monoclinic FeAsO4 by r2SCAN+rVV10 → formation energy -1.5 eV/atom; vs measured: formation enthalpy -899 kJ/mol (298.15 K, calorimetry)